{"compound": "Cs₂TlTaS₄", "space_group": "Cmc2₁, #36", "method": "HSE06", "calculated least direct gap [eV]": 3.69}
{"compound": "wurtzite BP", "method": "HSE06", "volume [Å³/atom]": 11.6, "experiment": "BP (F-43m): volume = 11.68 Å³/atom (diffraction)"}
{"compound": "CdI2-type FeBr₂", "space_group": "P3̄m1, #164", "method": "PBE", "largest atomic moment [μB]": 3.48, "magnetisation [T]": 0.00, "size of the spin polarisation at Fermi level [%]": 0.0, "lead of parallel spins over the best other order [meV per magnetic atom]": -1, "experiment": "ordered moment = 4.4 μB (hexagonal, for Fe, neutron diffraction), saturation moment per atom = 1.416 μB (in a saturating field, 4.2 K, magnetization above the metamagnetic transition at 3.15 T)"}
{"compound": "orthorhombic InS", "space_group": "Pnnm", "method": "DD-RSH-CAM with spin-orbit coupling", "calculated band gap [eV]": 1.94, "experiment": "band gap = 1.9 eV (orthorhombic)"}
{"compound": "HgAsP", "space_group": "R3, #146", "method": "HSE06", "calculated band gap [eV]": 1.08}
{"compound": "ScWB₄", "space_group": "Pmmm, #47", "method": "r²SCAN", "volume [Å³/atom]": 9.1}
{"compound": "NaCuF3", "space_group": "Pbam", "method": "r²SCAN", "net magnetic moment [μB/atom]": 0.00}
{"compound": "MnIrAl", "space_group": "P6₃/mmc, #194", "method": "r²SCAN", "net magnetic moment [μB/atom]": 0.00}
{"compound": "PbGd₂Te₄", "space_group": "P2/m, #10", "method": "r2SCAN+rVV10", "density [g/cm³]": 6.83, "energy above competing phases [meV/atom]": 39, "cohesive energy [eV/atom]": 4.38}
{"compound": "Li₂NiAlO₄", "space_group": "P2/m, #10", "method": "r2SCAN+U", "mass that the first step gives off as O2 [%]": 4.9}
{"compound": "Ba₂CeO₄", "space_group": "Pbam, #55", "method": "r²SCAN", "density [g/cm³]": 6.12, "energy above competing phases [meV/atom]": -11, "cohesive energy [eV/atom]": 6.02}
{"compound": "FeOsO4", "space_group": "P2/c", "method": "r2SCAN+U", "bulk modulus [GPa]": 215}
{"compound": "Ti₂OCl", "space_group": "P3̄m1, #164", "method": "r2SCAN+rVV10", "volume [Å³/atom]": 14.2}
{"compound": "NaVN₂", "space_group": "P4₁2₁2, #92", "method": "PBE", "calculated least direct gap [eV]": 0.76}
{"compound": "La₂Fe₅Ni₁₂", "space_group": "C2/m, #12", "method": "r²SCAN", "formation energy [eV/atom]": -0.15}
{"compound": "CsMgI₃", "space_group": "P6₃/mmc, #194", "method": "HSE06", "calculated band gap [eV]": 4.05, "experiment": "band gap = 4.8 eV (CsNiCl3 type, approximate value)"}
{"compound": "CoVO₃", "space_group": "Cmcm, #63", "method": "r²SCAN", "density [g/cm³]": 3.78, "energy above competing phases [meV/atom]": 61, "cohesive energy [eV/atom]": 5.59}
{"compound": "Pd2PbSn3", "space_group": "P-4m2", "method": "r²SCAN", "shear modulus [GPa]": 20, "Young's modulus [GPa]": 56}
{"compound": "RbAuSe", "space_group": "Cmcm, #63", "method": "r2SCAN+rVV10", "density [g/cm³]": 6.37, "energy above competing phases [meV/atom]": -47, "cohesive energy [eV/atom]": 3.24}
{"compound": "Ag2CuNbSe4", "space_group": "P-42m", "method": "vdW-DF-cx", "net magnetic moment [μB/atom]": 0.00}
{"compound": "NaFeCoAs₂", "space_group": "P2₁/m, #11", "method": "PBE", "volume [Å³/atom]": 18.7}
{"compound": "Cs₂Ga₂GeAs₄", "space_group": "Ibam, #72", "method": "DD-RSH-CAM with spin-orbit coupling", "calculated excess of the least direct gap over the band gap by DD-RSH-CAM [eV]": 0.03}
{"compound": "MgTiTeCl₃", "space_group": "P3m1, #156", "system": "bands: r2scan", "method": "constrained RPA (on r2SCAN's bands without spin)", "repulsion U in the frontier d bands by constrained RPA [eV]": 2.4, "Hund's coupling J in the frontier d bands by constrained RPA [eV]": 0.34, "ratio U/W of the frontier d bands by constrained RPA": 1.51, "ratio of the cost of moving an electron between two ions to its orbitals' spread by hopping": 0.83}
{"compound": "EuAg₄Al", "space_group": "P6̄m2, #187", "method": "r²SCAN", "formation energy [eV/atom]": -0.19}
{"compound": "CoMn2O4", "space_group": "Cmcm", "method": "r2SCAN+U", "net magnetic moment [μB/atom]": 0.71, "experiment": "CoMn2O4 (spinel): saturation moment per atom = 0.014 μB (4 K)"}
{"compound": "SnVF₈", "space_group": "Imm2, #44", "method": "r2SCAN+rVV10", "largest atomic moment [μB]": 0.73, "magnetisation [T]": 0.00, "lead of parallel spins over the best other order [meV per magnetic atom]": -9}
{"compound": "Ba₃Zn₂As₄", "space_group": "C2/m, #12", "method": "HSE06", "calculated band gap [eV]": 0.00}
{"compound": "LiNiN", "space_group": "P6̄m2, #187", "method": "PBEsol", "formation energy [eV/atom]": -0.06}
{"compound": "Cr₂RuO₆", "space_group": "P4₂/mnm, #136", "method": "r2SCAN+U", "density [g/cm³]": 5.58, "energy above competing phases [meV/atom]": -11, "states at Fermi level [per eV per atom]": 0.16}
{"compound": "CrVO4-type FePO₄", "method": "HSE06", "volume [Å³/atom]": 10.9, "experiment": "FePO4 (P3121): volume = 13.62 Å³/atom (173 K, diffraction)"}
{"compound": "K2Re3As3", "space_group": "P-6m2", "method": "PBE", "calculated band gap [eV]": 0.00}
{"compound": "Cs₂CuCl₄", "space_group": "Pnma, #62", "method": "r²SCAN", "density [g/cm³]": 3.38, "energy above competing phases [meV/atom]": 5, "cohesive energy [eV/atom]": 3.15}